Calculated properties

Q: What does r2SCAN+U give for Ni2IrO5 (Pc)?
A: The density is 8.03 g/cm^3, the energy relative to the most stable decomposition products is 69 meV atom⁻¹ and the total density of states (TDOS) at E_F is 0.19 per eV per atom.

Task: estimate the r2SCAN meta-GGA result for LiLa2Mg2Ge3 (C2/m) (nonmagnetic calculation).
Answer: formation energy -0.72 eV/atom

Task: estimate the r2SCAN meta-GGA result for Hf2SiAs3 (P-4m2).
Answer: density 9.33 g/cm^3, energy relative to the most stable decomposition products 11 meV atom⁻¹, cohesive energy per atom 5.13 eV/atom and total density of states (TDOS) at E_F 0.27 per eV per atom

Q: What does r2SCAN+rVV10 give for AsF3 (R3m)?
A: The magnetic moment per atom is 0.00 μB per atom.

Q: What does r2SCAN+U give for MnOs2O6 (Pbcn)?
A: The magnetic moment per atom is 0.00 μB per atom.

Q: What does HSE06 hybrid DFT give for Cs2LaF5 (Pnma)?
A: The HSE06 integrated intensity of the strongest infrared band is 314 km/mol per formula unit, the ΣI_IR/V (all modes, HSE06) is 9.68 km/mol per Å³, the HSE06-calculated ratio of the strongest infrared line's strength to the summed strength of all lines is 18 % and the frequency of the highest optical mode at Γ calculated with the HSE06 hybrid functional, neglecting LO–TO splitting is 406 cm⁻¹.

Q: What does r2SCAN+U give for Zn5FeScO8 (R3m)?
A: The stabilisation energy of spiral magnetic order with respect to the lowest-energy collinear order is 14.4 meV per magnetic atom, the magnitude of the spin-spiral wave vector q is 368 ° per nm, the modulation period of the spiral spin structure is 10 Å and the angle away from parallel or antiparallel alignment for the spiral's nearest rotating spins is 60 deg.

Task: estimate the r2SCAN+rVV10 result for HfGeF8 (Pbcm).
Answer: formation energy -3.31 eV/atom

Task: estimate the r2SCAN+rVV10 result for ordered In0.5Ga1.5Se3 (P1).
Answer: formation energy -0.68 eV/atom

Q: What does SCAN give for AlOCl (Pmmn)?
A: The cell volume per atom is 15.1 A^3/atom.
Experimentally, it has a volume of 16.71 Å³/atom (diffraction).

Task: estimate the r2SCAN+U result for CrWF6 (P21/m).
Answer: largest local moment 2.37 μ_B, μ_0M_s 0.00 T and energy by which FM order is favored over the best competing order -10 meV per magnetic atom

Q: What does PBEsol+DMFT at 600 K with a fixed double counting give for Mn2SiN (P63/mmc) (double counting: fixed, bands: pbesol, kelvin: 600)?
A: The magnetic-ion contribution to the states at the poorer edge of the DMFT gap (0 if there is no gap or a wide band sets it) is 0.00 % and the site-averaged persistent magnetic moment μ_Mn in DMFT is 2.42 μ_B.